PBE+D3(BJ) predicts that Cu2CdSnO4 in P-3m1 has a density of states at the Fermi level of 0.327 states/eV per atom, a spin polarisation near the Fermi level of -65.15 % and a largest spin moment on one atom of 0.196 μB.
GGA-PBE predicts that KCu4As2 in R-3m (+1.5% biaxial strain in the (0001) plane) has a strain normal to the (0001) plane of -0.805 %.
rev-vdW-DF2 predicts that Ge<sub>3</sub>Si<sub>3</sub>N<sub>8</sub> in Pm, #6 (-1% uniaxial strain along [001]) has a hole mass (harmonic mean over directions) of 1.240 m_e.
r2SCAN+rVV10 predicts that SnGe<sub>2</sub>Sb<sub>2</sub>S<sub>6</sub> in R3m, #160 has a density of 4.507 g/cm³, a mean distance to the nearest neighbour of 2.605 Å, a lattice constant a of 3.784 Å, a lattice constant c of 62.38 Å and a mean distance from the S site to its first shell of neighbours of 2.857 Å.
GGA-PBE predicts that Cs in P63/mmc (remark: without LO-TO splitting) has a highest zone-center phonon frequency of 36 cm-1.
r²SCAN gives BiSb<sub>3</sub>Se<sub>2</sub>Te<sub>4</sub> in Imm2, #44 (at 1 GPa) a density of states within about 0.2 eV of the Fermi level of 0.556 states/eV per atom.
Experiment gives unstrained VPt3 (Pm-3m) a saturation moment per atom of 0.025 μB (4.2 K, high-field magnetization to 150 kOe). LDA gives VPt3 in Pm-3m (on the lattice of VZn3) a net magnetic moment of 0.31 μB/atom.
r2SCAN+D3(BJ) gives ordered WS0.5Se0.5Te in P3m1, trigonal ((0001) plane strained biaxially by -1.5%) a strain normal to the (0001) plane of 0.634 %.
In the lab, unstrained LaPd3 (Pm-3m) shows a volume of 18.89 Å³/atom (diffraction). GGA-PBE gives L12 LaPd<sub>3</sub> (-2% biaxial strain in the (001) plane) a volume of 18.6 Å³/atom.
GGA-PBEsol predicts that GeSi<sub>3</sub> in P3m1, #156 (at 2 GPa) has a calculated band gap of 0.18 eV.
GGA-PBE predicts that rhombohedral AlLaO3 in R-3c (on the lattice of AlInO3) has a hole mass (harmonic mean over directions) of 0.876 m_e.
As measured, unstrained LiNbO3 (trigonal, R3c) has a band gap of 4.0 eV. HSE06@PBE predicts that ferroelectric LiNbO3 in R3c (-1.5% uniaxial strain along [11-20], other dimensions held) has a calculated band gap of 5.45 eV.
As measured, LaMnO3 (Pnma) has a volume of 12.12 Å³/atom (diffraction). r²SCAN predicts that orthorhombic perovskite lanthanum manganite has a volume of 12.0 Å³/atom.
GGA-PBEsol predicts that PbBr2 in Pnma (on the lattice of PbCl2) has a lowest optical phonon at the zone centre (negative if imaginary) of 32.14 cm⁻¹, a mean electronic relative permittivity of 7.435 and a long-wavelength refractive index (mean over directions) of 2.727.
GGA-PBEsol gives SrBaRu2O6 in P4/mmm (remark: doubtful) a net magnetic moment of 0.34 μB/atom.
PW91 gives TiSeTe in P63mc (remark: doubtful) a density of states within about 0.2 eV of the Fermi level of 0.443 states/eV per atom.